DFT results

[r2SCAN meta-GGA] Y2MgTe2Br4 [No. 12]: average volume per atom = 34.1 Å³ per atom
[r2SCAN meta-GGA] lithium metatantalate [No. 52]: mass per unit volume = 7.08 g cm⁻³, energy above the convex hull of competing phases = 36 meV/atom, E_coh = 6.52 eV/atom [observed: LiTaO3 (trigonal, R3c): density = 7.45 g/cm³ (single crystal, 298 K)]
[DFT (PBEsol)] BAsS4 [I-4]: computed E_gap = 1.07 eV
[r2SCAN meta-GGA] BaPtSn [No. 198]: formation energy per atom = -0.96 eV/atom
[r2SCAN meta-GGA] Mg3Pd2AuH3 [P-4m2]: formation energy per atom = -0.41 eV/atom
[Boltzmann equation in r2SCAN] CsNa2TaO4 [No. 152], temperature: 300: r2SCAN direction-averaged lattice thermal conductivity κ_L at 300 K = 1.62 W/m·K, lattice thermal conductivity along the least conductive direction at 300 K (BTE, r2SCAN) = 1.61 W/m·K, max-to-min anisotropy ratio of the phonon thermal conductivity at 300 K from r²SCAN BTE calculations = 1.00, average phonon linewidth-to-frequency ratio at 300 K from the Boltzmann transport equation with r2SCAN = 3.2 %, fraction of the phonon thermal conductivity carried by interband tunneling at 300 K (r2SCAN BTE) = 17 %
[r2SCAN meta-GGA] ordered Ge0.5Si2.5P2 [No. 44]: DOS effective mass of electrons m_de = 0.52 m₀, effective electron mass m_n* in the direction of lowest mass = 0.14 m₀, maximum directional electron effective mass = 1.61 m₀, vertical energy gap from the conduction band edge to the next band up = 0.51 eV, DOS effective mass m_d* for holes = 0.78 m₀, hole effective mass in the lightest direction = 0.12 m₀
[HSE06+D3] α-TiNBr [Pmmn]: average volume per atom = 17.5 Å³ per atom [observed: volume = 18.26 Å³/atom (diffraction)]
[r2SCAN meta-GGA] barium orthotellurate [No. 15]: average volume per atom = 16.5 Å³ per atom
[r2SCAN+rVV10, averaged at 300 K] NbSe2IBr [Cm]: average effective mass of holes = 1.94 m₀
[r2SCAN meta-GGA] CaLa2SnO6 [No. 148]: formation energy per atom = -3.09 eV/atom
[r2SCAN+rVV10] RbGaSn2O6 [C2/m]: mass per unit volume = 5.75 g cm⁻³, energy above the convex hull of competing phases = 23 meV/atom, E_coh = 4.76 eV/atom
[r2SCAN meta-GGA] CuZnGeSi2As5 [No. 1]: effective mass of electrons = 0.21 m₀
[HSE06 hybrid DFT] LiHgB3O6 [No. 12]: computed E_gap = 4.77 eV
[r2SCAN meta-GGA] YNiSi [P63/mmc]: formation energy per atom = -0.82 eV/atom
[derived from perturbation theory for the dielectric response (r2SCAN)] hafnium disulphide [No. 227]: refractive index for light polarised along the slowest principal axis = 2.77, largest principal Born effective charge of Hf = 8.86 e
[r2SCAN+rVV10] Ca5Au2Cd [No. 140]: charge-current spin polarization P_j (majority spin positive) = 0.0 %, rms Fermi velocity = 4.08 10⁵ m/s, minimum plasma energy ħω_p over all directions = 2.93 eV, ρλ product = 21.4 10⁻¹⁶ Ω m², ρλ along the best axis = 20.2 10⁻¹⁶ Ω m², resistivity × electron MFP, worst axis = 24.1 10⁻¹⁶ Ω m²
[Boltzmann equation in PET-OMat, on a structure that the potential relaxed and DFT didn't] LaAuTe2 [No. 57], temperature: 300: relative coherence contribution to the lattice thermal conductivity at 300 K (BTE, machine-learned potential) = 20 %, relative weight of the four-phonon channel in the scattering of phonons that carry heat, from MLIP-based Boltzmann transport at 300 K = 19 %, thermal-conductivity-weighted median phonon mean free path at 300 K from the BTE with a machine-learning interatomic potential = 4.6 nm
[r2SCAN+rVV10] ordered In0.5Al0.5S [No. 140]: mass per unit volume = 3.76 g cm⁻³, energy above the convex hull of competing phases = 80 meV/atom, E_coh = 4.07 eV/atom
[phonons alone in r2SCAN, at 300 K] LiNiH3 [No. 221]: electron MFP at 300 K from r²SCAN = 32.4 nm
[r2SCAN meta-GGA] Ag2MgGeS4 [No. 82]: computed E_P at the smallest direct gap = 1.67 eV, computed energy of the absorption threshold above the fundamental gap = 0.19 eV
[phonons alone in PBEsol, at 300 K] 1T-SiTe2 [P-3m1]: electron mean free path λ (300 K) = 3.4 nm
[DFT (PBEsol)] LiRhIn2 [No. 225]: electron-phonon-coupling-weighted log-average phonon energy = 11.7 meV, λ⟨ω²⟩ = 93 meV², B_c(0 K) = 0 mT
[HSE06 hybrid DFT] BaAl2O(BO3)2 [R32]: average volume per atom = 14.9 Å³ per atom